## Al3GaMg2O8 (space group R3m), neutral missing O atom (next to 3 Al and 1 Mg), 56 atoms per supercell
HSE results
calculated largest energy gap near the Fermi level: 2.934 eV
calculated energy gap between occupied and unoccupied states: 2.619 eV

## Sb4Se3Te3, neutral Te vacancy (site 1 of 3) in a sheet, 20-atom cell
PBE0@PBE results
calculated largest energy gap near the Fermi level: 1.298 eV
calculated energy gap between occupied and unoccupied states: 1.298 eV

## Zr3Ge3N8 (space group Imm2), neutral Li at an interstitial site, 28 atoms per supercell
SCAN results
calculated largest energy gap near the Fermi level: 1.083 eV
calculated energy gap between occupied and unoccupied states: 0.000 eV

## HgCd3Se4 (space group Pm), substitutional In on the Cd site (site 1 of 3), 1 of 12 replaced
HSE results
calculated largest energy gap near the Fermi level: 0.851 eV
calculated energy gap between occupied and unoccupied states: 0.000 eV

## AlAgMg2S4 (space group I-42m)
r2SCAN+rVV10 results
calculated largest energy gap near the Fermi level: 2.933 eV
calculated energy gap between occupied and unoccupied states: 2.933 eV

## Bi2Si3O9 (space group P63/m), substitutional Se on the Bi site, 1 of 4 replaced
HSE results
calculated largest energy gap near the Fermi level: 3.237 eV
calculated energy gap between occupied and unoccupied states: 1.149 eV
total magnetic moment per cell: 1 μB
maximum site-projected spin moment: 0.479 μB

## GaPOS3 (space group P1)
HSE results
calculated largest energy gap near the Fermi level: 4.178 eV
calculated energy gap between occupied and unoccupied states: 4.178 eV

## AgY2NaSe4 (space group P2/m), neutral Ag antisite on the Y site (site 1 of 2), 32 atoms per supercell
HSE results
calculated largest energy gap near the Fermi level: 1.959 eV
calculated energy gap between occupied and unoccupied states: 0.000 eV

## Cs3TeO4F (space group P-43m)
r2SCAN+rVV10 results
calculated largest energy gap near the Fermi level: 3.781 eV
calculated energy gap between occupied and unoccupied states: 3.781 eV

## GaTlO2 (space group Ima2)
r2SCAN+rVV10 results
calculated largest energy gap near the Fermi level: 2.600 eV
calculated energy gap between occupied and unoccupied states: 2.600 eV

## Bi2Au3KRb2 (space group R-3m)
r2SCAN+rVV10 results
calculated largest energy gap near the Fermi level: 1.129 eV
calculated energy gap between occupied and unoccupied states: 1.129 eV

## CrCaF6 (space group R-3)
N12 results
calculated largest energy gap near the Fermi level: 1.987 eV
calculated energy gap between occupied and unoccupied states: 0.160 eV

## SnSr2O4 (space group Pbam), neutral Sr self-interstitial, 28 atoms per supercell
HISS results
calculated largest energy gap near the Fermi level: 1.443 eV
calculated energy gap between occupied and unoccupied states: 1.334 eV
measured: undoped SnSr2O4 (Cmce): optical gap 4.6 eV (roughly, at an unstated temperature, by optical absorption)

## Ag3PS4 (space group Pmn21)
TPSSh results
calculated largest energy gap near the Fermi level: 1.992 eV
calculated energy gap between occupied and unoccupied states: 1.992 eV
measured: band gap 2.43 eV (powder, diffuse reflectance)

## Pb2BaS3 (space group P-3m1), neutral Pb antisite on the S site (next to 6 Pb), 24 atoms per supercell
AM05 results
remark: doubtful: the moment doesn't fit the electron count, so bands are partly filled on this k-mesh
calculated largest energy gap near the Fermi level: 0.286 eV
calculated energy gap between occupied and unoccupied states: 0.000 eV

## KIn2ClBr2 (space group I4/mmm), Ca substituting for K, 1 in 5
HSE results
calculated largest energy gap near the Fermi level: 2.362 eV
calculated energy gap between occupied and unoccupied states: 0.000 eV

## NaYP2S6 (space group P-1), neutral P vacancy (site 1 of 2), 40-atom cell
HSE results
calculated largest energy gap near the Fermi level: 1.343 eV
calculated energy gap between occupied and unoccupied states: 1.343 eV
total magnetic moment per cell: 1 μB
maximum site-projected spin moment: 0.226 μB

## wurtzite BP, substitutional Ni on the B site, 1 of 36 replaced
HSE results
remark: doubtful
calculated largest energy gap near the Fermi level: 0.507 eV
total magnetic moment per cell: 0.500 μB
maximum site-projected spin moment: 0.168 μB
measured: undoped BP (zinc blende, F-43m): band gap 2.0 eV

## Cs4HCl2Br (space group P2/m)
sX-LDA results
calculated largest energy gap near the Fermi level: 3.475 eV
calculated energy gap between occupied and unoccupied states: 3.475 eV

## SnPbO3 (space group R-3c), substitutional In on the Sn site, 1 of 6 replaced
r²SCAN results
calculated largest energy gap near the Fermi level: 2.064 eV
calculated energy gap between occupied and unoccupied states: 0.000 eV
measured: undoped SnPbO3 (Fd-3m): band gap 2.8 eV (powder, UV-vis diffuse reflectance)

## PbGa2Br6 (space group R3), neutral missing Br atom (site 2 of 2), 36 atoms per supercell
DD-PBE0 results
remark: doubtful
calculated largest energy gap near the Fermi level: 2.123 eV

## SnZnCu2S4 (space group I-4), substitutional I on the S site, dopant: I, 25%
r2SCAN+D3(BJ) results
calculated largest energy gap near the Fermi level: 0.714 eV
calculated energy gap between occupied and unoccupied states: 0.000 eV

## YAcNa2Se4 (space group P2/m)
AK13 results
calculated largest energy gap near the Fermi level: 3.205 eV
calculated energy gap between occupied and unoccupied states: 3.205 eV

## chalcopyrite AlAgSe2, substitutional Ta on the Al site, 1 of 8 replaced
GGA-PBEsol results
calculated largest energy gap near the Fermi level: 1.159 eV
calculated energy gap between occupied and unoccupied states: 0.000 eV
measured: undoped AlAgSe2 (I-42d): band gap 2.7 eV (powder, diffuse reflectance)

## zinc blende AlP (space group F-43m)
DFT-LDA results
calculated largest energy gap near the Fermi level: 1.459 eV
calculated energy gap between occupied and unoccupied states: 1.459 eV
measured: band gap 2.41 eV (adamantine, 300 K)

## SnBi2CaO6 (space group R3), substitutional Ga on the Sn site, 1 of 4 replaced
HSE results
calculated largest energy gap near the Fermi level: 3.721 eV
calculated energy gap between occupied and unoccupied states: 0.148 eV
total magnetic moment per cell: 1 μB
maximum site-projected spin moment: 0.191 μB

## ZnCu2SiS4 (space group Pmn21), substitutional Sb on the Si site, 1 of 4 replaced
HSE03 results
calculated largest energy gap near the Fermi level: 1.066 eV
calculated energy gap between occupied and unoccupied states: 0.493 eV
total magnetic moment per cell: 1 μB
maximum site-projected spin moment: 0.155 μB
measured: undoped ZnCu2SiS4 (orthorhombic, wurtzite-derived, Pmn21): band gap 2.94 eV

## Ga2In3Y3N8 (space group Pm)
OFR2 results
calculated largest energy gap near the Fermi level: 0.724 eV
calculated energy gap between occupied and unoccupied states: 0.724 eV

## wolframite-type WMgO4 (space group P2/c), substitutional Cd on the W site, 1 of 4 replaced
DD-r2SCANH results
remark: doubtful
calculated largest energy gap near the Fermi level: 1.786 eV
measured: WMgO4 (P2/c): optical gap 4.17 eV (at an unstated temperature, by ultraviolet–visible spectroscopy, on a sample made by solid-state reaction)

## Mg2V2O7 (space group C2/c), neutral O vacancy (site 3 of 4), 44-atom cell
HSEsol results
calculated largest energy gap near the Fermi level: 2.173 eV
calculated energy gap between occupied and unoccupied states: 1.575 eV
total magnetic moment per cell: 2 μB

## Bi2Ge3O9 (space group P63/m), substitutional Si on the Bi site, 1 of 4 replaced
DFT-LDA results
remark: doubtful
calculated largest energy gap near the Fermi level: 1.518 eV

## stannite Cu2HgSiTe4 (space group I-42m), Se substituting for Te, 1 in 16
HSE results
calculated largest energy gap near the Fermi level: 0.784 eV
calculated energy gap between occupied and unoccupied states: 0.784 eV